Calculated properties

## Cr1 Na2 S4 Ti1 (P2/m)
DFT (PBEsol) results
remark: doubtful; without LO-TO splitting
highest zone-center phonon: 368 cm-1

## Al9 Co2 Sr1 (P6/mmm)
DFT (PBEsol) results
volume: 17.2 Å³/atom

## Al1 B1 N2 (Pm), at 2.5 GPa
r²SCAN+rVV10 results
lowest optical phonon at the zone centre (negative if imaginary): 289.4 cm⁻¹
mean lattice thermal conductivity at 300 K: 80.45 W/(m K)
mean lattice thermal conductivity at 300 K with a single isotope of each element: 81.46 W/(m K)

## Co8 N1 (Fm-3m)
optB86b-vdW results
remark: doubtful: it includes the strain energy of another functional's geometry
formation energy: 0.01 eV/atom

## NbWSiC3 (P3m1)
r²SCAN-L results
volume: 12.5 Å³/atom

## C3 Si1 W4 (Fmm2)
DFT (LDA) results
remark: doubtful: it includes the strain energy of another functional's geometry
energy of mixing from WC and WSi in the P-6m2 structure: 340.0 meV/atom

## Mg3Cd2ZnSe6 (P3m1)
DFT (PBEsol) results
bulk modulus: 51 GPa

## S6 Sn3 Te2 Zr1 (P3m1)
optPBE-vdW results
volume: 26.3 Å³/atom

## MoGeSi (Fdd2)
vdW-DF-C09 results
density of states within about 0.2 eV of the Fermi level: 0.280 states/eV per atom

## C3 Si5 (R3m)
DFT (PBEsol) results
formation energy: 0.19 eV/atom

## Cs2 O5 P2 S1 (Imm2), under biaxial strain of +2% in the (001) plane, other dimensions fixed
DFT (r2SCAN) results
remark: without LO-TO splitting
highest zone-center phonon: 1253 cm-1

## Cu2 La1 Y1 (P4/mmm)
PET-OMat-S (machine-learned potential) results
volume: 22.6 Å³/atom

## Al2 Ga1 In3 N6 (P3m1), +2.4% (0001) biaxial strain
DFT (PBEsol) results
volume: 13.5 Å³/atom

## Bi1 I1 Sr2 (R-3m)
SCAN0 results
calculated smallest direct gap: 2.383 eV

## Al2LaInSi (I4mm)
optB88-vdW results
volume: 22.1 Å³/atom

## Ba4 O3 (P-43m), under biaxial strain of +3.6% in the (111) plane, other dimensions fixed
hybrid DFT (HSE06) results
mean distance to the nearest neighbour: 2.584 Å
shortest distance from Ba to its first shell of neighbours: 2.576 Å
longest distance from Ba to its first shell of neighbours: 2.633 Å

## As2 Br1 I1 Sr4 (R-3m)
PET-OMat-S (machine-learned potential) results
formation energy: -1.57 eV/atom

## In1 Pd1 Sn1 (F-43m)
DFT (PBEsol) results
density of states within about 0.2 eV of the Fermi level: 0.351 states/eV per atom
mean Fermi velocity: 10.44 10⁵ m/s
shear modulus (Hill average): 28.88 GPa
Young's modulus (Hill average): 78.28 GPa
elastic constant C11: 126.4 GPa
elastic constant C12: 72.25 GPa

## As2 Ga5 P2 Sb1 (Imm2), cell parameters taken from Al5P2As2Sb
hybrid DFT (HSE06) results
calculated smallest direct gap: 1.256 eV

## CdY3C (Pm-3m)
r²SCAN+SOC results
remark: doubtful: the average over energy may be far from the value at the Fermi level itself, and can even change the other way
density of states within about 0.2 eV of the Fermi level: 1.304 states/eV per atom

## fluorite-type SrCl2 (Fm-3m)
DFT (r2SCAN) results
volume: 28.5 Å³/atom
measured: volume = 28.30 Å³/atom (diffraction)

## Cd2 Hg1 Mg2 Te5 (R3m), -2.4% (0001) biaxial strain
hybrid DFT (HSE06) results
calculated smallest direct gap: 1.348 eV
energy relative to the unstrained cell: 9.246 meV/atom
mean in-plane stress, positive in tension: -1.807 GPa

## Cd1 Mg1 S2 (P3m1), uniaxial [1-100] strain of -3%
RS-DDH results
calculated smallest direct gap: 3.272 eV

## Au1 Sn3 Sr1 (I4mm)
DFT (r2SCAN) results
resistivity at 300 K: 32.8 μΩ cm